First-principles data

Compound & Space group & Method & Atomic volume [A^3/atom] & experiment \\
\hline
orthorhombic Ga$_{2}$AlAs$_{3}$ & #44 & PBE & 23.9 & - \\
trigonal lutetium oxide & #164 & SevenNet-l3i5 (machine-learned potential) & 12.7 & Lu2O3 (I213): volume 13.94 Å³/atom (diffraction) \\